First-principles data

Formula; Symmetry; experiment; Theory; Remark; Result
VF2; #60; -; HSE06 hybrid DFT; -; "largest atomic moment 2.29 μB; magnetisation 0.00 T; lead of parallel spins over the best other order -21 meV per magnetic atom"
V2SiO5; #70; -; r2SCANh; -; "largest atomic moment 1.48 μB; magnetisation 0.00 T; lead of parallel spins over the best other order -113 meV per magnetic atom"
V5Si2N8; #187; -; r2SCAN meta-GGA; the magnetic order is undecided; "largest atomic moment 0.19 μB; magnetisation 0.05 T; size of the spin polarisation at Fermi level 59 %"
Li3CrF6; Pna21; -; r2SCAN+U; the magnetic order is undecided; "largest atomic moment 2.40 μB; magnetisation 0.00 T; lead of parallel spins over the best other order 0.0 meV per magnetic atom"
Cs6Ba2Pd; P-3m1; -; r2SCAN+rVV10; the magnetic order is undecided; "largest atomic moment 0.07 μB; magnetisation 0.01 T; size of the spin polarisation at Fermi level 7 %"
NiAg2TeO5; #2; -; r2SCAN+U; the magnetic order is undecided; "largest atomic moment 1.63 μB; magnetisation 0.00 T; lead of parallel spins over the best other order -0.6 meV per magnetic atom"
Co8Fe4Mn3Ge; #221; -; r2SCAN meta-GGA; -; "largest atomic moment 3.28 μB; magnetisation 2.09 T; size of the spin polarisation at Fermi level 87 %; lead of parallel spins over the best other order 251 meV per magnetic atom"
CoTl2LiF6; #225; -; r2SCAN meta-GGA; the magnetic order is undecided; "largest atomic moment 3.09 μB; magnetisation 0.34 T; lead of parallel spins over the best other order -3 meV per magnetic atom"
V2Te3I4; P-3m1; -; r2SCAN+D4; the magnetic order is undecided; "largest atomic moment 2.70 μB; magnetisation 0.23 T; lead of parallel spins over the best other order 0.0 meV per magnetic atom"
NaNiO2; C2/m; NaNiO2 (monoclinic Jahn-Teller distorted layered structure, C2/m): ordered moment = 1 μB (powder, for Ni, neutron diffraction); r2SCAN+U; the magnetic order is undecided; "largest atomic moment 0.98 μB; magnetisation 0.10 T; lead of parallel spins over the best other order -38 meV per magnetic atom"
Mo2Er2O7; #88; -; r2SCAN+U; 4f moments left out; "largest atomic moment 1.14 μB; magnetisation 0.35 T; lead of parallel spins over the best other order 6 meV per magnetic atom"
CoK3O4; #42; -; r2SCAN+U; -; "largest atomic moment 2.38 μB; magnetisation 0.00 T; lead of parallel spins over the best other order -1 meV per magnetic atom"
V4P7; P-42m; -; r2SCAN meta-GGA; the magnetic order is undecided; "largest atomic moment 0.33 μB; magnetisation 0.00 T; size of the spin polarisation at Fermi level 0.00 %; lead of parallel spins over the best other order -3.8 meV per magnetic atom"
CuLi2O3; #12; -; r2SCAN meta-GGA; -; "largest atomic moment 0.50 μB; magnetisation 0.00 T; size of the spin polarisation at Fermi level 0.00 %; lead of parallel spins over the best other order -10 meV per magnetic atom"
Cu2NiCo; #187; -; r2SCAN meta-GGA; the magnetic order is undecided; "largest atomic moment 1.94 μB; magnetisation 0.55 T; size of the spin polarisation at Fermi level 36 %; lead of parallel spins over the best other order 18 meV per magnetic atom"
MnTlO2; #2; -; r2SCAN meta-GGA; -; "largest atomic moment 3.12 μB; magnetisation 0.00 T; lead of parallel spins over the best other order -76 meV per magnetic atom"